Calculated properties

Compound  Symmetry  System  Functional  Remark  B0 [GPa]  measured
germanium  -  -  GFN1-xTB (tight binding)  -  69  bulk modulus = 77 GPa (experimental reference value)
V₅C₂N₃  R3̄m  -  PET-OMat-S (machine-learned potential)  -  283  -
AlIn₃O₆  R3  -  SevenNet-l3i5+D3(BJ) (machine-learned potential)  -  171  -
BaPt2  Fd-3m  -  DFT-r2SCAN  -  113  -
sulfur  P3₁21  -  DFT (LDA)  doubtful: it relaxed to a cell whose proportions differ from the given one's by over 8%  24  S (amorphous, glassy): bulk modulus = 7.9 GPa (273 K)
AlGa₂P₂Sb  P3m1  -  MACE-MPA-0 (machine-learned potential)  -  69  -
Mg₂YbSb₂  P3̄m1  -  PET-OMat-S (machine-learned potential)  doubtful: it relaxed to a cell whose proportions differ from the given one's by over 8%  51  -
IrPtSi  F4̄3m  -  PET-OMat-S (machine-learned potential)  -  224  -
vanadium dioxide  P2₁/c  -  DFT-PBE  -  211  bulk modulus = 194 GPa (monoclinic M1, single crystal, 300 K, single-crystal XRD equation of state)
Al₂CoNi₂Pt  P4mm  -  PET-OMat-S (machine-learned potential)  -  172  -
cubic strontium zirconate  -  -  rigid-ion Morse (force field)  -  182  SrZrO3 (Pnma): bulk modulus = 157 GPa (powder, quoted from McKnight et al. and Knight and Bull)
Ti₂CaBaO₆  P4mm  -  rigid-ion Morse (force field)  doubtful: it relaxed to a cell whose proportions differ from the given one's by over 8%  169  -
Rh₃Th  Pm3̄m  -  DFT-PBEsol  -  195  -
body-centered cubic vanadium  -  -  DFT-PBE  -  183  bulk modulus = 162 GPa
ZnSnSe₂  R3̄m  -  PET-OMat-S (machine-learned potential)  -  56  -
cubic indium nitride  -  -  DFT-PBE  -  121  InN (wurtzite, P63mc): bulk modulus = 139 GPa (from measured elastic constants)
AlScCu₂O₄  P3̄m1  -  DFT-PBE  -  146  -
dicobalt phosphide  Fm3̄m  -  PET-OMat-S (machine-learned potential)  -  220  -
MnHf  P6̄m2  -  DFT-PBE  not the ground state  94  -
MoTa₂N₃  P6̄  -  PET-OMat-S (machine-learned potential)  -  306  -
rock-salt niobium carbide  -  fixed NbN cell  MACE-MPA-0 (machine-learned potential)  -  391  unstrained NbC (Fm-3m): bulk modulus = 296 GPa
NbTaAg₂O₆  Amm2  -  revPBE  -  55  -
Co₆TaTi  P4/mmm  -  MACE-MPA-0 (machine-learned potential)  -  211  -
GaAlAg₂S₄  I4̄  -  DFT-r2SCAN  -  69  -
Fe₂Sr₂O₅  P4/mmm  -  SevenNet-l3i5 (machine-learned potential)  -  114  -
YSc₅N₆  C2/m  -  PET-MAD-S 1.6+D3(BJ) (machine-learned potential)  -  190  -
RuIrNiSi6  P3m1  -  MACE-MPA-0 (machine-learned potential)  -  168  -
cadmium selenide  Fm3̄m  -  SCAN  -  76  bulk modulus = 74 GPa (6-coordinate, high-pressure phase)
NiO  R-3m  -  DFT (LDA)  -  253  bulk modulus = 173.7 GPa (298 K, Voigt-Reuss-Hill average of measured pseudocubic elastic constants)
MnPt₂Fe  Pmmm  -  PET-OMat-S (machine-learned potential)  not the ground state  173  -
Al₇GaP₈  Pm  -  GFN1-xTB (tight binding)  -  66  -
In3PAsN  Pm  -  MACE-MPA-0 (machine-learned potential)  -  72  -